crystal, symmetry, method, remark, result, experimental value
CdAl2Se4, I-42m, HSE06+D3, -, volume 24.4 A^3/atom, CdAl2Se4 (I-4): volume = 25.20 Å³/atom (diffraction)
Ba₂CuFeO₅, #123, r2SCAN+U, -, heat of formation -2.08 eV/atom, -
BiCa₅Pt₂, #140, r²SCAN, -, volume 28.2 A^3/atom, -
As₂CuY, #139, r²SCAN, -, volume 18.7 A^3/atom, "As2CuY (P4/nmm): volume = 18.67 Å³/atom (293 K, diffraction)"
Ge₂Ru₅TiV₂, #160, r²SCAN, the magnetic order is undecided, highest magnetic moment on any atom 1.21 μ_B; Js 0.17 T; abs(P(EF)) 99 %; energy of the lowest non-ferromagnetic order relative to the ferromagnetic state 0.0 meV per magnetic atom, -
"Ti(NHMe)4, 150 °C", -, B3LYP-D3(BJ), -, oxide-surface reaction energy -1.03 eV, -
(0001) AlBeC₂Sc surface, #156, r²SCAN, may be polar, surface energy 2.11 J/m2, -
(001) BaLa₄Sb₂ surface, #123, GGA-PBE, -, surface energy 0.34 J/m2, -
La2C2Cl, Imma, r²SCAN, -, heat of formation -1.04 eV/atom, -
Na3PO4, R3c, r²SCAN, -, calculated Eg^dir 4.80 eV, -
Li₃O₅Tc, #11, r2SCAN+rVV10, -, mass density 3.33 g cm⁻³; E_hull (compound itself excluded from the hull) 106 meV/atom; cohesive energy of the solid 4.70 eV/atom, -
LiZr2Os3Si3, Amm2, r²SCAN, -, volume 15.1 A^3/atom, -
BrSeW, #216, r2SCAN+rVV10, -, total magnetic moment per atom 0.00 μB per atom, -
TbCoGe3, I4mm, r²SCAN, -, volume 17.5 A^3/atom, -
"crystal of GaSe grown at anion share 1 and a temperature of 900 °C, with magnesium doping of 10^16.55 per cm³", -, r2SCAN, -, decimal logarithm of the hole number density per cubic centimetre 16.32; log10 of the number of compensating elementary charges per cm³ 14.01; log₁₀ solid solubility (cm⁻³) 17.03; dopant chemical potential relative to saturation -0.117 eV, -
(001) NdP₃SeTh surface, #11, r²SCAN, 4f levels left out, ionization potential (IP) 5.44 eV, -